Simulation summary

According to r2SCAN meta-GGA, HfTiV2O8 (Cmm2) (-1% biaxial strain in the (010) plane) has a highest spin moment of any atom of 1.032 Bohr magnetons, a strain-induced change in total energy of 5.809 meV per atom and a mean in-plane stress σ∥ (positive = tensile) of -7.221 GPa.
According to PBE+U, monoclinic Li₃Ti₂VO₆ (C2/m) has a highest spin moment of any atom of 2.420 Bohr magnetons.
According to PBE+U, trigonal Na₁₁Ag₃Mn₂O₉ (P3) has a highest spin moment of any atom of 4.510 Bohr magnetons.
According to DFT-LDA, FeCl2 (C2/m) (+3% biaxial strain in the (001) plane) (remark: not the ground state) has a highest spin moment of any atom of 3.424 Bohr magnetons. When unstrained FeCl2 (CdCl2 type, R-3m) is measured, the ordered moment is 4.5 μB (for Fe, extrapolated to 0 K).
At the DFT (PBEsol) level, cubic FePb₂TaO₆ (Fm3̄m) (remark: doubtful: the run may have ended in a false, metastable or unconverged electronic or spin state) shows a highest spin moment of any atom of 1.531 Bohr magnetons. In experiments on FePb2TaO6 (alloy, R3m), the ordered moment is 3.08 μB (for Fe, 10 K, neutron powder diffraction).
According to r2SCAN meta-GGA, tetragonal Cs₂Rb₄Co₂O₅ (P4₂/mnm) has a highest spin moment of any atom of 2.450 Bohr magnetons.
According to r2SCAN meta-GGA, Zn2Cr3FeO8 (C2/m) has a highest spin moment of any atom of 4.130 Bohr magnetons.
At the AM05 level, monoclinic NaFeO₂ (C2/m) shows a highest spin moment of any atom of 3.600 Bohr magnetons. As measured, NaFeO2 (β, Pna21) has an ordered moment of 4.2 μB (for Fe, 290 K).
At the PBE+U level, trigonal La₃Fe₅TiO₁₄ (P321) shows a highest spin moment of any atom of 4.230 Bohr magnetons.
At the DFT (PBEsol) level, Mn3SeO6 (R3) (on the lattice of Mn3TeO6) shows a highest spin moment of any atom of 4.377 Bohr magnetons.
According to DFT (PBE), rhombohedral Bi₂FeAlO₆ (R3) (+0.8% (112̄0) biaxial strain) has a highest spin moment of any atom of 3.929 Bohr magnetons, a strain-induced change in total energy of 0.635 meV per atom and a mean in-plane stress σ∥ (positive = tensile) of 1.310 GPa.
At the DFT (PBE) level, tetragonal CaMnAsBi (I4/mmm) shows a highest spin moment of any atom of 3.545 Bohr magnetons.
According to PBE+U, Mn3TeO6 (R-3) has a highest spin moment of any atom of 4.620 Bohr magnetons.
At the PBE+U level, Na3LiFeO3 (Cc) shows a highest spin moment of any atom of 3.670 Bohr magnetons.
At the r2SCAN meta-GGA level, BaLu2Ni2O7 (C2/m) shows a highest spin moment of any atom of 1.070 Bohr magnetons.
According to r2SCAN meta-GGA, cubic NaCr₄Mn₃O₁₂ (Im3̄) has a highest spin moment of any atom of 3.820 Bohr magnetons.
At the PBE+U level, Sr3CoRhO6 (C2/c) shows a highest spin moment of any atom of 2.630 Bohr magnetons.
At the r2SCAN meta-GGA level, KCoCrF6 (C2/c) shows a highest spin moment of any atom of 2.870 Bohr magnetons.
At the DFT (PBE) level, spinel CdCr₂Se₄ (Fd3̄m) (under uniaxial strain of -2% in the [111] direction) shows a highest spin moment of any atom of 2.995 Bohr magnetons, a strain-induced change in total energy of 2.464 meV per atom and a uniaxial stress σ (positive in tension) of -1.682 GPa.
At the PBE+U level, Na4Mn5O12 (P-3) shows a highest spin moment of any atom of 3.330 Bohr magnetons.
According to DFT (PBEsol), a freestanding sheet of MnCdCl₄ has a highest spin moment of any atom of 4.430 Bohr magnetons.
According to PBE+D3(BJ), NiPS3 (C2/m) (+0.5% biaxial strain in the (001) plane) has a highest spin moment of any atom of 1.085 Bohr magnetons, a strain-induced change in total energy of 0.442 meV per atom and a mean in-plane stress σ∥ (positive = tensile) of 0.918 GPa. In the lab, unstrained NiPS3 (monoclinic layered honeycomb, C2/m) shows an ordered moment of 1.05 μB (for Ni, quoted from earlier experiment).
At the HSE06 hybrid DFT level, monoclinic CuZn₃O₄ (C2/m) (-1.5% (001) biaxial strain) shows a highest spin moment of any atom of 0.732 Bohr magnetons.
At the r²SCAN+rVV10 level, tetragonal Sr₃ZrOsO₇ (I4mm) (remark: doubtful) shows a highest spin moment of any atom of 0.957 Bohr magnetons.
At the DFT (PBEsol) level, cubic K₂SrNiN₆O₁₂ (Fm3̄) shows a highest spin moment of any atom of 1.375 Bohr magnetons.
At the PBE+U level, hexagonal GdRuAu₂Cu₈ (P6₃/mmc) shows a highest spin moment of any atom of 6.910 Bohr magnetons.
According to HSE06 hybrid DFT, monoclinic CrMn₂Te₃ (C2/m) has a highest spin moment of any atom of 4.333 Bohr magnetons.
According to PBE+U, NaPtFeO3 (Fddd) has a highest spin moment of any atom of 4.220 Bohr magnetons.
At the DFT (PBEsol) level, cubic MnGa₂O₄ (Fd3̄m) (+3% axial strain along [110] at fixed cross-section) shows a highest spin moment of any atom of 4.355 Bohr magnetons, a strain-induced change in total energy of 7.525 meV per atom and a uniaxial stress σ (positive in tension) of 7.773 GPa. As measured, MnGa2O4 (spinel, Fd-3m) has an ordered moment of 3.6 μB (for Mn, Mn2+ on tetrahedral A sites, neutron diffraction).
According to HSE03, tetragonal Ba₂HfRuO₆ (P4/mmm) (+0.8% (001) biaxial strain) (remark: not the ground state; doubtful: the k-mesh, or the interpolation on it, may be too coarse) has a highest spin moment of any atom of 1.575 Bohr magnetons.
At the HSEsol level, Mn2ZnS3 (Immm) (+1.5% uniaxial strain along [001]) (remark: not the ground state) shows a highest spin moment of any atom of 4.360 Bohr magnetons.
At the HSE06 hybrid DFT level, cubic MnSe₂ (Pa3̄) (FM spin arrangement) shows a highest spin moment of any atom of 1.186 Bohr magnetons. When MnSe2 (pyrite, Pa-3) is measured, the ordered moment is 5 μB (for Mn).